Computed values

With PET-OMAD-S (machine-learned potential), we obtain for CdAg2SiSe4 [I-42m] a shear modulus (Hill average) of 15.29 GPa, a Young's modulus (Hill average) of 42.05 GPa, an elastic constant C11 of 69.04 GPa, an elastic constant C12 of 48.12 GPa, an elastic constant C13 of 49.74 GPa and an elastic constant C33 of 70.97 GPa.
With MACE-MPA-0 (machine-learned potential), we obtain for AlScCdSe3Te [P1] a shear modulus (Hill average) of 12.52 GPa, a Young's modulus (Hill average) of 32.20 GPa, a Poisson's ratio (Hill average) of 0.286, a longitudinal speed of sound in a polycrystal of 3.120 km/s, a transverse speed of sound in a polycrystal of 1.709 km/s and an elastic Debye temperature of 181.8 K.
With hybrid DFT (HSE06), we obtain for Al3RuMn2 [P4/mmm] (remark: doubtful) a shear modulus (Hill average) of 86.80 GPa, a Young's modulus (Hill average) of 207.9 GPa, an elastic constant C11 of 212.6 GPa, an elastic constant C12 of 84.67 GPa, an elastic constant C13 of 79.96 GPa and an elastic constant C33 of 140.7 GPa.
With DFT (r2SCAN), we obtain for orthorhombic gallium(III) selenide a shear modulus (Hill average) of 21.73 GPa, a Young's modulus (Hill average) of 53.59 GPa, a Poisson's ratio (Hill average) of 0.233, a longitudinal speed of sound in a polycrystal of 3.554 km/s and a transverse speed of sound in a polycrystal of 2.096 km/s. When Ga2Se3 (F-43m) is measured, the Young's modulus is 60.5 GPa (Berkovich nanoindentation).
With PET-OMat-S (machine-learned potential), we obtain for ZnMnHg2S2Se2 [Cm] (remark: not the ground state) a shear modulus (Hill average) of 16.25 GPa, a Young's modulus (Hill average) of 44.01 GPa, a highest zone-centre vibration of the computed cell of 257.9 cm⁻¹, an energy of mixing from HgZnSSe and HgMnSSe in the Cm structure of -8.037 meV/atom, a Poisson's ratio (Hill average) of 0.354 and a longitudinal speed of sound in a polycrystal of 3.448 km/s.
With SevenNet-0 (machine-learned potential), we obtain for Ga5ZnSc [P4/mmm] a shear modulus (Hill average) of 4.80 GPa, a Young's modulus (Hill average) of 14.03 GPa, an elastic constant C11 of 61.96 GPa, an elastic constant C12 of 53.68 GPa, an elastic constant C13 of 57.04 GPa and an elastic constant C33 of 71.61 GPa.
Calculations on Al6N2P2SbAs [P1] with PET-OMAD-S (machine-learned potential) yield a shear modulus (Hill average) of 44.92 GPa, a Young's modulus (Hill average) of 116.2 GPa, a highest zone-centre vibration of the computed cell of 655.8 cm⁻¹, an energy of mixing from Al3NPSb and Al3NPAs in the Cm structure of 10.97 meV/atom, a Poisson's ratio (Hill average) of 0.294 and a longitudinal speed of sound in a polycrystal of 6.634 km/s.
With PET-MAD-S 1.6 (machine-learned potential), we obtain for Ag3Rb2FrP2 [R-3m] a shear modulus (Hill average) of 9.53 GPa, a Young's modulus (Hill average) of 25.21 GPa, an elastic constant C11 of 37.74 GPa, an elastic constant C12 of 16.35 GPa, an elastic constant C13 of 16.77 GPa and an elastic constant C33 of 37.87 GPa.